DFT results

When Mo3WSe2Te6 in No. 156 is calculated with HSE06@PBE, the computed electronic band gap is 0.89 eV. When carbon dioxide in No. 20 is calculated with PBE0@PBE, the computed electronic band gap is 10.14 eV. We ran DFT (LDA) on Ni2Pd3CoSi3 in No. 119 (external pressure of 3 GPa) and found that its computed electronic band gap is 0.00 eV. We ran GLLB-SC on W2S3Se in P21/m and found that its computed electronic band gap is 1.47 eV. When a freestanding sheet of ordered Sn0.75Ge0.25S2 is calculated with hybrid DFT (HSE06), the computed electronic band gap is 2.05 eV. We ran r2SCANh on GeSi2 in No. 44 (external pressure of 2 GPa) and found that its computed electronic band gap is 1.17 eV. When ordered Al0.75Ga0.25N in No. 156 is calculated with HSE06@PBE, the computed electronic band gap is 4.46 eV. When Al0.75Ga0.25N (alloy, wurtzite, P63mc) is measured, the band gap is 5.25 eV (film, 300 K, deep-UV photoluminescence). We ran hybrid DFT (HSE06) on FeMgBaH6 in No. 216 and found that its computed electronic band gap is 3.18 eV. When Ti3SrBa2O9 in No. 65 (external pressure of 16 GPa) is calculated with PBE+U, the computed electronic band gap is 2.36 eV. When RuBC in No. 187 is calculated with DFT (LDA), the computed electronic band gap is 0.00 eV. We ran HSE06@PBE on GeSi2O6 in C222 (+3% biaxial strain in the (010) plane) and found that its computed electronic band gap is 6.33 eV. We ran HSE03 on wurtzite magnesium oxide (cell parameters taken from ZnO) and found that its computed electronic band gap is 5.05 eV. Experiment gives unstrained MgO (Fm-3m) a band gap of 7.7 eV (approximate). When C15 ZrZn2 in Fd-3m is calculated with MS2, the computed electronic band gap is 0.00 eV. Experiment gives it a band gap of 0 eV (cubic Laves, MgCu2 type, a metal, no gap). We ran HSE06@PBE on Al5InSb6 in No. 25 and found that its computed electronic band gap is 1.63 eV. We ran DFT-PBE on Co5Pd in P-3m1 and found that its computed electronic band gap is 0.00 eV. We ran PBE+D3 on K2TeOF4 in No. 63 (external pressure of 4.5 GPa) and found that its computed electronic band gap is 4.61 eV. We ran RPBE on Cr2Ta5WN8 in No. 12 and found that its computed electronic band gap is 0.00 eV. We ran r2SCAN+D3(BJ) on zinc tin nitride in No. 160 and found that its computed electronic band gap is 0.00 eV. We ran DFT (r2SCAN) on CuCoFe2 in No. 47 and found that its computed electronic band gap is 0.00 eV. When RuO4 in C2/c is calculated with HSE06@PBE, the computed electronic band gap is 3.70 eV. When AgNaClBr in No. 160 ((0001) biaxial strain, ε = -0.75%) is calculated with MS2, the computed electronic band gap is 2.70 eV. We ran hybrid DFT (HSE06) on cubic PbTiO3 in Pm-3m and found that its computed electronic band gap is 2.71 eV. When AlIn2AsSb2 in No. 44 (-4.5% biaxial (001) strain at constant perpendicular cell length) is calculated with DFT-PBEsol (remark: doubtful: the gap is so narrow that the bands may be crossed or inverted), the computed electronic band gap is 0.05 eV. We ran PBE+D3(BJ) on Mo2W2S7Te in No. 156 ((0001) biaxial strain, ε = +1.5%) (remark: doubtful: the gap is so narrow that the bands may be crossed or inverted) and found that its computed electronic band gap is 0.07 eV. When D022 titanium trialuminide (ε_[110] = -1.6%, uniaxial) is calculated with DFT (LDA), the computed electronic band gap is 0.00 eV. Measurements on unstrained TiAl3 (phase not stated) find a band gap of 0 eV (metallic, no gap). When MnSe2O6 in P21/c (+3% uniaxial strain along [001], other dimensions held) is calculated with LAK, the computed electronic band gap is 1.91 eV. We ran SCAN on 2H-zinc sulfide ((0001) biaxial strain, ε = -0.5%) and found that its computed electronic band gap is 2.78 eV. Experiment gives unstrained ZnS (2H, P63mc) a band gap of 3.91 eV (2 K, gap at Gamma). We ran HSE06@PBE on CuPt-ordered GaP0.5As0.5 ((11-20) biaxial strain, ε = -1.5%) and found that its computed electronic band gap is 1.76 eV. Measurements on unstrained GaP0.5As0.5 (alloy, F-43m) find a band gap of 2.05 eV. We ran hybrid DFT (HSE06) on Zr2SSe3 in P-3m1 (on the lattice of Mo2SSe3) and found that its computed electronic band gap is 0.00 eV. When zirconium diselenide in No. 164 (ε_[11-20] = -1.5%, uniaxial) is calculated with hybrid DFT (HSE06) (remark: doubtful: the step to a band edge, which was taken from another method's bands, may not hold here), the computed electronic band gap is 0.53 eV. Experimentally, unstrained ZrSe2 (P-3m1) has a band gap of 1.2 eV. We ran LDA+U on LuS2 in No. 129 and found that its computed electronic band gap is 0.00 eV. We ran DFT-PBEsol on ZnTe in F-43m (-0.5% biaxial strain in the (001) plane) and found that its computed electronic band gap is 1.29 eV. Measurements on unstrained ZnTe (cubic, F-43m) find a band gap of 2.25 eV (300 K).